Simulation summary

- MgCd2Hg2Te5 (space group I-4m2), -1% uniaxial strain along [001]: hybrid DFT (HSE06) lattice constant a 4.650 Å, lattice constant c 32.32 Å, density 6.123 g/cm³, mean distance to the nearest neighbour 2.826 Å, shortest distance from Te to its first shell of neighbours 2.797 Å, longest distance from Te to its first shell of neighbours 2.844 Å
- ytterbium arsenate (space group I4₁/amd): hybrid DFT (HSE06) lattice constant a 6.952 Å, lattice constant c 6.222 Å, density 6.891 g/cm³, mean distance to the nearest neighbour 1.781 Å, shortest distance from Yb to its first shell of neighbours 2.248 Å, longest distance from Yb to its first shell of neighbours 2.372 Å [observed: a = 6.971, c = 6.24 Å (diffraction)]